DFT results

We ran BLYP on tetragonal LaIrGa₃(100) (I4mm) (6.4 Å thick film) (remark: doubtful: it includes the strain energy of another functional's geometry) and found that its surface energy per unit area is 0.81 J m⁻². When hexagonal La₆RuSn₂(101̄0) (P6̄2m) (14.5 Å thick film) is calculated with r²SCAN, the surface energy per unit area is 0.87 J m⁻². In the lab, undoped CuGeO3 (Pmma) shows an optical gap of 3.5 eV (roughly, at an unstated temperature, from the absorption edge). We ran r2SCAN0 on the point defect Zn_Cu in orthorhombic CuGeO₃ (1 in every 6 substituted) (remark: not the ground state) and found that its theoretical widest gap in the density of states around E_F is 4.449 eV, its theoretical energy gap between occupied and unoccupied states is 4.449 eV, its M_tot per cell is 5 μ_B and its largest single-site spin moment (m_max) is 0.809 μ_B. We ran GAM on Gadox (Gd₂O₂S) and found that its net magnetization is 2.80 Bohr magnetons per atom. When tetragonal TaNbW₄Mo₂ (P4̄m2) is calculated with v2-sregTM, the density of states within about 0.4 eV of the Fermi energy is 0.432 states/eV per atom. When the point defect C_P (site 1 of 2) in monoclinic Al₃PAs₂ (Pm) (1 in every 8 substituted) is calculated with PBEsol, the energy of substitution is 2.37 eV. We ran r2SCAN+D3(BJ) on a sheet of Sn3Ge2S5Se5 (Cm) (2 layers) and found that its theoretical smallest direct gap is 0.509 eV. We ran PBEsol on monoclinic Ni₂Cu(110) (C2/c) (10.7 Å thick film) and found that its surface energy per unit area is 2.38 J m⁻². When tetragonal HfTi₅Nb₂N₈ (I4/mmm) is calculated with PBEsol, the density of states within about 0.4 eV of the Fermi energy is 0.428 states/eV per atom, the Hill-averaged shear modulus G_H is 193.8 GPa, the E_VRH is 479.6 GPa, the elastic stiffness c11 is 546.8 GPa, the elastic stiffness c12 is 242.5 GPa and the elastic stiffness c13 is 120.7 GPa. We ran rVV10 on a free-standing 2D crystal of monoclinic WMo₂S₆ (Cm) (1 monolayer) and found that its VBM depth below vacuum is 6.01 eV. When monoclinic V₂Pt₂S₃Se₅ (Cm) is calculated with r2SCAN+D3(BJ), the largest single-site spin moment (m_max) is 1.188 μ_B. We ran r²SCAN on a neutral Ge vacancy (site 2 of 2) in BaLaRu2Ge2 (P4mm) (24-atom cell, from the pure elements) and found that its formation enthalpy is 3.63 eV. When the point defect Zrᵢ× in tetragonal Zr₂TiGeO₈ (I4̄) (supercell size: 24 atoms) is calculated with TASK, the M_tot per cell is 0.000 μ_B and the largest single-site spin moment (m_max) is 0.903 μ_B. We ran PBEsol on the point defect Vac_Al× in rhombohedral Pb₂AlTaO₆ (R3̄) (supercell size: 40 atoms) and found that its mean outward relaxation of the nearest neighbours around the defect is 0.108 Å and its greatest distance moved by any host atom is 0.637 Å. When the point defect Nb_Si in orthorhombic PtSi (Pnma) (1 in every 16 substituted) is calculated with HSE06, the density of states within about 0.4 eV of the Fermi energy is 0.204 states/eV per atom. We ran r²SCAN on hexagonal Au₂In₃ (P6₃/mmc) and found that its lattice constant a is 4.488 Å, its c-axis length is 13.34 Å, its D_calc is 10.54 g/cc, its average nearest-neighbor distance is 2.811 Å and its separation of the closest pair of atoms is 2.777 Å.